When Pd (Fm-3m) (at 6 GPa) is calculated with GFN1-xTB (tight binding), the volume is 15 Å³/atom. Experimentally, Pd (Fm-3m) at ambient pressure has a volume of 14.71 Å³/atom (diffraction).

When Mo2N (P4_2/mnm) (fixed Ti2N cell) is calculated with r2SCAN+SOC, the electronic density of states near the Fermi level (within about 0.2 eV) is 0.622 states/eV per atom.

When WTiGe2Si2 (P4mm) is calculated with DFT-PBEsol, the volumetric mass density is 8.336 g/cc, the average nearest-neighbor distance ⟨d_NN⟩ is 2.658 Å, the cell length a is 3.243 Å, the lattice constant c is 8.202 Å and the Ti-site bond length averaged over the 10 nearest neighbours is 2.692 Å.

We ran RPBE on HfPtSi (F-43m) (-0.75% biaxial strain in the (111) plane) and found that its elastic strain energy is 1.937 meV atom⁻¹ and its mean in-plane stress (negative in compression) is -2.131 GPa.

We ran PET-OMat-S (machine-learned potential) on Al2PSb (P3m1) (biaxially strained by -4.5% in the (0001) plane) and found that its elastic strain energy is 42.48 meV atom⁻¹ and its mean in-plane stress (negative in compression) is -6.132 GPa.

We ran DFT-PBEsol on TaNbN (P4/nmm) and found that its bulk modulus B is 274 GPa.

We ran revPBE on beta-cristobalite SiO2 (I-42d) and found that its formation energy per atom is -2.5 eV per atom. Experimentally, SiO2 (alpha quartz, P3121) has a formation enthalpy of -910.94 kJ/mol.

When fluorite-type AuIn2 (at a pressure of 8 GPa) is calculated with WC, the electronic density of states near the Fermi level (within about 0.2 eV) is 0.314 states/eV per atom and the mean Fermi velocity ⟨v_F⟩ is 12.26 10⁵ m/s.

When rock-salt SrTe is calculated with GW (G0W0 from PBE), the calculated lowest direct bandgap is 3.559 eV. When SrTe (Fm-3m) is measured, the smallest direct gap is 3.6 eV (optical spectroscopy).

When PbGe3O8 (Immm) is calculated with PET-OMAD-S (machine-learned potential), the G_H is 76.88 GPa, the polycrystalline Young's modulus (Hill) is 203.2 GPa, the highest Γ-point phonon frequency of the simulation cell is 786.0 cm^-1, the formation energy referenced to the P42/mnm phases of PbO2 and GeO2 is 86.23 meV atom⁻¹, the isotropic Poisson ratio (VRH) is 0.322 and the longitudinal wave speed c_L in a polycrystal is 6.357 km/s.

When Rb4BrF3 (Pm-3m) is calculated with PET-OMAD-S (machine-learned potential), the G_H is 11.37 GPa, the polycrystalline Young's modulus (Hill) is 29.24 GPa, the highest Γ-point phonon frequency of the simulation cell is 184.9 cm^-1, the isotropic Poisson ratio (VRH) is 0.285, the longitudinal wave speed c_L in a polycrystal is 3.299 km/s and the S-wave velocity of the polycrystalline material is 1.807 km/s.

When KScO2 (R-3m) is calculated with DFT-PBEsol, the stiffness matrix element C33 is 205.2 GPa, the stiffness matrix element C44 is 48.69 GPa, the isotropic Poisson ratio (VRH) is 0.239, the longitudinal wave speed c_L in a polycrystal is 7.427 km/s, the S-wave velocity of the polycrystalline material is 4.349 km/s and the Θ_D (elastic) is 602.9 K.